GaRbC2O6 (R-3) by SevenNet-0 (machine-learned potential) -> energy of formation -1.66 eV/atom
AlNi (Pmmn) by PBEsol -> volume 11.9 Å³/atom; vs experiment: AlNi (Pm-3m): volume 11.96 Å³/atom (diffraction)
ordered SrMg0.5Zn0.5 (R3m) by PBEsol -> elastic constant C13 12.84 GPa, elastic constant C33 17.23 GPa, elastic constant C44 7.76 GPa, Drude plasma energy (mean over directions) 3.656 eV, Drude plasma energy (in the basal plane) 3.821 eV, Drude plasma energy (along c) 3.303 eV
NbCaBa2O6 (C2/m) by LDA -> density of states within about 0.2 eV of the Fermi level 1.012 states/eV per atom
Ta2TiBaO8 (C2/m) by PBEsol -> elastic Debye temperature 280.7 K
Pb2Ge3C (Cm), external pressure of 2 GPa by r²SCAN -> lattice constant a 13.30 Å, lattice constant b 4.007 Å, lattice constant c 5.782 Å, density 7.660 g/cm³, mean distance to the nearest neighbour 2.249 Å, shortest distance from Ge to its first shell of neighbours 1.955 Å
orthorhombic CuGeO3 (Pmma), -1% biaxial strain in the (001) plane by optB86b-vdW+U (remark: not the ground state) -> largest spin moment on one atom 0.758 μB
TaLa2KS4O2 (P-1) by r²SCAN -> static permittivity 27.3